PBEsol gives Te2Se7 (#1) an energy of formation of 0.0 eV/atom.
TPSS gives Cs2SrV4O12 (P4/mmm) an energy of formation of -2.5 eV/atom.
PBE predicts that ScNbTe3 (#148) has a lattice constant a of 6.792 Å, a lattice constant c of 20.57 Å, a density of 6.313 g/cm³ and a mean distance to the nearest neighbour of 2.855 Å.
PW91 predicts that Sr2HfZrO6 (I4/m) (remark: doubtful) has a hole mass (harmonic mean over directions) of 2.422 m_e.
MACE-MPA-0 (machine-learned potential) predicts that La2YSc3O9 (#164) has a volume of 14 Å³/atom.
MACE-MPA-0 (machine-learned potential) gives Ag9In2Ga (#10) (remark: doubtful) a lowest optical phonon at the zone centre (negative if imaginary) of 35.48 cm⁻¹.
GW (G₀W₀@PBEsol) gives rhombohedral BaTiO3 (#160) (biaxially strained by -2% in the (0001) plane) a theoretical band gap of 4.1 eV. Experimentally, unstrained BaTiO3 (tetragonal, P4mm) has a band gap of 3.2 eV.
r2SCAN+D3(BJ) gives SbGaSe2Te (C2/m) a volume of 26 Å³/atom.
r2SCAN+rVV10 gives ScBN2 (#25) (fixed GaBN2 cell) a theoretical band gap of 0.0 eV.
PW91 predicts that W (P63/mmc) has a volume of 17 Å³/atom. In the lab, W (Im-3m) shows a volume of 15.85 Å³/atom (298 K, diffraction).
HSE06 gives NaCuTiN2 (#115) a theoretical smallest direct gap of 2.561 eV.
r2SCAN gives CaZrAg2Pb2 (#189) a volume of 24 Å³/atom.
PBE+D3 predicts that KCaCO3F (#187) (-3.6% (0001) biaxial strain, out-of-plane dimension fixed) has a mean electronic relative permittivity of 2.503, a long-wavelength refractive index (mean over directions) of 1.582 and a birefringence (extraordinary less ordinary index) of -0.133.
PET-OMAD-S (machine-learned potential) predicts that Cu3Ag3Sn2 (P4mm) (remark: without LO-TO splitting) has a top optical phonon of 166 cm-1.
r2SCAN predicts that TaO2 (I41/amd) has a density of 9.995 g/cm³, a mean distance to the nearest neighbour of 2.009 Å, a lattice constant a of 4.017 Å, a lattice constant c of 8.769 Å and a mean distance from the Ta site to its 6 nearest neighbours of 2.056 Å. Experiment gives TaO2 (tetragonal, P42/mnm) a density of 10 g/cm³ (298 K).
PBEsol gives Al3As2P (#156) a transverse speed of sound in a polycrystal of 3.553 km/s and an elastic Debye temperature of 419.7 K.